{"compound": "RbLuSe2", "space_group": "R-3m", "system": "neutral Se vacancy, 28-atom cell", "method": "DFT-PBE", "calculated largest spacing between adjacent energy levels near the Fermi level [eV]": 1.591, "calculated highest occupied to lowest unoccupied eigenvalue gap [eV]": 0.289}
{"compound": "Mo2Ta3Zr3Si4", "space_group": "Amm2, no. 38", "system": "point defect W_Mo (next to 1 Mo, 4 Si, 6 Ta and 4 Zr), 1 in 4", "method": "SCAN", "electronic DOS in a window of about ±0.4 eV centered on the Fermi energy [states/eV per atom]": 0.596}
{"compound": "Rh3Hf", "space_group": "Pm-3m, no. 221", "system": "neutral point defect H_i, 32-atom cell", "method": "TPSS", "electronic DOS in a window of about ±0.4 eV centered on the Fermi energy [states/eV per atom]": 0.808}
{"compound": "antimony telluride (Sb2Te3)", "space_group": "R-3m, no. 166", "method": "CHGNet 0.3.0+D3(BJ) (machine-learned potential)", "cell volume per atom [Å3/atom]": 31.6, "experiment": "volume = 31.24 Å³/atom (diffraction)"}
{"compound": "bismuth oxytelluride (Bi2O2Te)", "space_group": "I4/mmm, no. 139", "system": "(101) face, 11.4 Å film", "method": "DFT-r2SCAN", "calculated E_gap [eV]": 0.86}
{"compound": "brucite H2MgO2", "space_group": "P-3m1", "system": "sheet, 1 layer", "method": "rVV10", "cleaving energy [J m⁻²]": 0.54}
{"compound": "W2MoN3", "space_group": "R32, no. 155", "system": "neutral point defect B_i, 24-atom cell", "method": "revTPSS", "electronic DOS in a window of about ±0.4 eV centered on the Fermi energy [states/eV per atom]": 0.434}
{"compound": "Pt3S2Se4", "space_group": "P-3m1, no. 164", "system": "point defect Rh_Pt (next to 6 Se), 1 in 12", "method": "PBE+D3(BJ)", "electronic DOS in a window of about ±0.4 eV centered on the Fermi energy [states/eV per atom]": 0.203}
{"compound": "zinc blende germanium carbide", "space_group": "F-43m, no. 216", "method": "DFT-PBE", "density [g/cm3]": 5.749, "mean nearest-neighbour distance [Å]": 1.995, "average bond length from C to its 4 closest atoms [Å]": 1.995, "average bond length from Ge to its 4 closest atoms [Å]": 1.995}
{"compound": "Pb3S2Se", "space_group": "P-3m1, no. 164", "method": "revTPSS", "ΔH_f [eV atom⁻¹]": -0.57}
{"compound": "AuCu2", "space_group": "P-3m1", "method": "DFT-PBE", "a-axis lattice constant [Å]": 2.782, "unit cell dimension c [Å]": 6.429}
{"compound": "In6P2SbAs3", "space_group": "Pm", "method": "DFT-r2SCAN", "average bond length from As to its 4 closest atoms [Å]": 2.645, "average bond length from Sb to its 4 closest atoms [Å]": 2.784}
{"compound": "orthorhombic mercuric oxide", "system": "neutral point defect V_Hg, 32-atom cell", "method": "HSE06@PBE", "remark": "doubtful", "calculated largest spacing between adjacent energy levels near the Fermi level [eV]": 1.622, "experiment": "undoped HgO (Pnma): band gap = 2.21 eV (300 K)"}
{"compound": "MoSeTe", "space_group": "R3m, no. 160", "method": "DFT (LDA)", "cell volume per atom [Å3/atom]": 21.9}
{"compound": "ZrMoS4", "space_group": "P-6m2", "system": "Br substituting for S (next to 3 Mo), 1 in 16", "method": "PBE+D3(BJ)", "substitutional energy [eV]": 0.74}
{"compound": "In2Al3As3Sb2", "space_group": "Cm, no. 8", "method": "PBEsol+D3(BJ)", "ΔH_f [eV atom⁻¹]": -0.16}